{"formula": "NiYSi₃", "sg": "Cmmm, orthorhombic", "xc": "r2SCAN", "coefficient of thermal expansion (CTE) in the a direction at room temperature [ppm/°C]": 10.2, "thermal expansion coefficient along the b axis at room temperature [ppm/°C]": 5.6, "α_c(300 K) [ppm/°C]": 12.0}
{"formula": "B-vanadium pentoxide", "xc": "r2SCAN", "coefficient of thermal expansion (CTE) in the a direction at room temperature [ppm/°C]": 2.3, "thermal expansion coefficient along the b axis at room temperature [ppm/°C]": 5.7, "α_c(300 K) [ppm/°C]": 15.0, "lab value": "V2O5 (Pmmn): linear thermal expansion coefficient 17.2 10⁻⁶/K (303 to 902 K, X-ray powder diffraction), linear thermal expansion coefficient 35.2 10⁻⁶/K (along c, 303 to 902 K, X-ray powder diffraction)"}
{"formula": "perovskite yttrium scandate", "xc": "r2SCAN", "coefficient of thermal expansion (CTE) in the a direction at room temperature [ppm/°C]": 7.0, "thermal expansion coefficient along the b axis at room temperature [ppm/°C]": 2.4, "α_c(300 K) [ppm/°C]": 12.5}
{"formula": "AlTi₂N MAX phase", "xc": "r2SCAN", "coefficient of thermal expansion (CTE) in the a direction at room temperature [ppm/°C]": 8.0, "thermal expansion coefficient along the b axis at room temperature [ppm/°C]": 8.0, "α_c(300 K) [ppm/°C]": 5.9, "lab value": "linear thermal expansion coefficient 10.6 10⁻⁶/K (powder, in the basal plane, 298 to 1073 K, high-temperature X-ray diffraction), linear thermal expansion coefficient 9.3 10⁻⁶/K (H phase, along c)"}
{"formula": "tin disulfide", "sg": "R-3m, rhombohedral", "xc": "r2SCAN+rVV10", "coefficient of thermal expansion (CTE) in the a direction at room temperature [ppm/°C]": 8.4, "thermal expansion coefficient along the b axis at room temperature [ppm/°C]": 8.4, "α_c(300 K) [ppm/°C]": 16.9}
{"formula": "theta-TaN", "sg": "P-6m2", "xc": "r2SCAN", "coefficient of thermal expansion (CTE) in the a direction at room temperature [ppm/°C]": 4.2, "thermal expansion coefficient along the b axis at room temperature [ppm/°C]": 4.2, "α_c(300 K) [ppm/°C]": 4.3, "lab value": "TaN (phase not stated): linear thermal expansion coefficient 3.6 10⁻⁶/K (300 to 973 K)"}
{"formula": "ordered Hf₀.₅Zr₀.₅O₂", "sg": "Cmmm, orthorhombic", "xc": "r2SCAN", "coefficient of thermal expansion (CTE) in the a direction at room temperature [ppm/°C]": 1.8, "thermal expansion coefficient along the b axis at room temperature [ppm/°C]": 2.3, "α_c(300 K) [ppm/°C]": 5.5}
{"formula": "LaMn2Ge2", "sg": "I4/mmm", "xc": "r2SCAN", "coefficient of thermal expansion (CTE) in the a direction at room temperature [ppm/°C]": 10.1, "thermal expansion coefficient along the b axis at room temperature [ppm/°C]": 10.1, "α_c(300 K) [ppm/°C]": 18.4}
{"formula": "TiGd₂O₅", "sg": "Pnma, orthorhombic", "xc": "r2SCAN", "coefficient of thermal expansion (CTE) in the a direction at room temperature [ppm/°C]": 8.1, "thermal expansion coefficient along the b axis at room temperature [ppm/°C]": 11.0, "α_c(300 K) [ppm/°C]": 3.1}
{"formula": "beta-iron selenide", "sg": "P4/nmm, tetragonal", "xc": "r2SCAN+rVV10", "coefficient of thermal expansion (CTE) in the a direction at room temperature [ppm/°C]": 11.9, "thermal expansion coefficient along the b axis at room temperature [ppm/°C]": 11.9, "α_c(300 K) [ppm/°C]": 19.6}
{"formula": "diyttrium carbide electride", "xc": "r2SCAN+rVV10", "coefficient of thermal expansion (CTE) in the a direction at room temperature [ppm/°C]": 8.8, "thermal expansion coefficient along the b axis at room temperature [ppm/°C]": 8.8, "α_c(300 K) [ppm/°C]": 3.2}
{"formula": "TaRu3", "sg": "P-6m2", "xc": "r2SCAN", "coefficient of thermal expansion (CTE) in the a direction at room temperature [ppm/°C]": 11.3, "thermal expansion coefficient along the b axis at room temperature [ppm/°C]": 11.3, "α_c(300 K) [ppm/°C]": -3.5}
{"formula": "permingeatite (Cu₃SbSe₄)", "xc": "r2SCAN", "coefficient of thermal expansion (CTE) in the a direction at room temperature [ppm/°C]": 11.0, "thermal expansion coefficient along the b axis at room temperature [ppm/°C]": 11.0, "α_c(300 K) [ppm/°C]": 11.0, "lab value": "linear thermal expansion coefficient 12.4 10⁻⁶/K (300 K)"}
{"formula": "Gd2ZrO5", "sg": "Cmcm", "xc": "r2SCAN", "coefficient of thermal expansion (CTE) in the a direction at room temperature [ppm/°C]": 5.6, "thermal expansion coefficient along the b axis at room temperature [ppm/°C]": 2.1, "α_c(300 K) [ppm/°C]": 5.1}
{"formula": "Ti₃O", "sg": "P-31c, trigonal", "xc": "r2SCAN", "coefficient of thermal expansion (CTE) in the a direction at room temperature [ppm/°C]": 6.6, "thermal expansion coefficient along the b axis at room temperature [ppm/°C]": 6.6, "α_c(300 K) [ppm/°C]": 8.9, "lab value": "Ti3O (phase not stated): linear thermal expansion coefficient 3.3 10⁻⁶/K (293 to 373 K)"}
{"formula": "ordered ZnSe₀.₈S₀.₂", "sg": "R3m, rhombohedral", "xc": "r2SCAN", "coefficient of thermal expansion (CTE) in the a direction at room temperature [ppm/°C]": 7.8, "thermal expansion coefficient along the b axis at room temperature [ppm/°C]": 7.8, "α_c(300 K) [ppm/°C]": 7.7}